Computed values

Calculations on L21 Ag2GdIn with DFT (PBEsol) yield a net magnetic moment of 1.8 μB/atom.
With DFT (PBEsol), we obtain for C4HfSi2Zr [P3m1] (+1.5% (0001) biaxial strain) a median energy of the optical transitions of 3.260 eV, an energy relative to the unstrained cell of 5.636 meV/atom and a mean in-plane stress, positive in tension of 4.540 GPa.
Calculations on ScAgSi2 [P4/nmm] with DFT (PBEsol) yield a formation energy of -0.4 eV/atom.
With AM05, we obtain for Ba2OS3Sn [Immm] a formation energy of -1.7 eV/atom.
Calculations on HfN5Ti4 [Immm] (uniaxially strained by +1% along [010]) with r2SCAN meta-GGA yield a density of states within about 0.2 eV of the Fermi level of 0.402 states/eV per atom, an energy relative to the unstrained cell of 1.677 meV/atom and a uniaxial stress, positive in tension of 5.210 GPa.
With r2SCAN meta-GGA, we obtain for GeO8SiZn4 [C2/m] a volume of 10 Å³/atom.
With MS-B86bl, we obtain for CrRh4 [I4/m] (-2% biaxial strain in the (001) plane) a computed band gap of 0.0 eV.
With MACE-MPA-0 (machine-learned potential), we obtain for NV [I4/mmm] a formation energy of -1.0 eV/atom. In experiments on NV (Fm-3m), the formation enthalpy is -217.1 kJ/mol (combustion calorimetry).
Calculations on BiRuTi6 [Pm-3] (at 6 gigapascals) with r²SCAN+SOC yield a computed band gap of 0.0 eV.
Calculations on As2CeRu2 [I4/mmm] (-1% (001) biaxial strain) with DFT (PBEsol) yield a lattice constant a of 4.101 Å, a lattice constant c of 10.32 Å, a density of 9.416 g/cm³, a mean distance to the nearest neighbour of 2.566 Å, a shortest distance from Ru to its first shell of neighbours of 2.412 Å and a longest distance from Ru to its first shell of neighbours of 2.412 Å. In experiments on unstrained As2CeRu2 (I4/mmm), a = 4.17, c = 10.387 Å (300 K, powder XRD).
With HSE06 hybrid DFT, we obtain for O7P2Zn2 [P2_1/c] a computed smallest direct gap of 6.453 eV.
With DSH, we obtain for HgCd4S5 [I-4] a computed smallest direct gap of 1.942 eV.
With HSE06 hybrid DFT, we obtain for GeSb [R3m] a density of states within about 0.2 eV of the Fermi level of 0.046 states/eV per atom.
With PET-OMAD-S (machine-learned potential), we obtain for MgS [P3m1] a volume of 23 Å³/atom. In experiments on MgS (Fm-3m), the volume is 17.61 Å³/atom (diffraction).
With WC, we obtain for D024 TiPt3 [P63/mmc] a computed band gap of 0.0 eV.
With DFT (PBEsol), we obtain for Al5AsP2Sb2 [I-4m2] a computed band gap of 0.7 eV.
Calculations on TeTi [P-6m2] (in the ZrTe lattice) with PBEsol+DMFT yield a largest lasting moment of a d shell in the paramagnet of 0.250 μB, a largest instantaneous moment of a d shell of 1.751 μB and a mass enhancement of the quasiparticles of 1.390.
With r2SCAN meta-GGA, we obtain for InN7Sc4Y2 [R-3m] (at 4.5 gigapascals) a lattice constant a of 3.268 Å, a lattice constant c of 55.70 Å, a density of 5.518 g/cm³, a mean distance to the nearest neighbour of 2.293 Å and a mean distance from the Y site to its 6 nearest neighbours of 2.372 Å.
Calculations on As3BiK6Na6 [Cm] with PET-MAD-S 1.6 (machine-learned potential) yield a formation energy of -0.5 eV/atom.
Calculations on Au2Ba3OSr [Cmme] with DFT (PBEsol) yield a computed band gap of 0.0 eV.
Calculations on Cu4Pd [P4_2/m] (+1.2% (001) biaxial strain) with r2SCAN meta-GGA yield a strain normal to the (001) plane of -1.718 %.
Calculations on Al2GaIn3Sb6 [Pmm2] with r2SCAN meta-GGA yield a lattice constant a of 4.493 Å, a lattice constant b of 13.48 Å, a lattice constant c of 6.365 Å, a density of 5.162 g/cm³ and a mean distance to the nearest neighbour of 2.721 Å.
With MACE-MPA-0 (machine-learned potential), we obtain for CoGeSi [P6_3/mmc] a formation energy of 0.2 eV/atom.
With HSE06 hybrid DFT, we obtain for MgMn2SeTe2 [Immm] (remark: not the ground state; doubtful: it includes the strain energy of another functional's geometry) a formation energy of -0.8 eV/atom.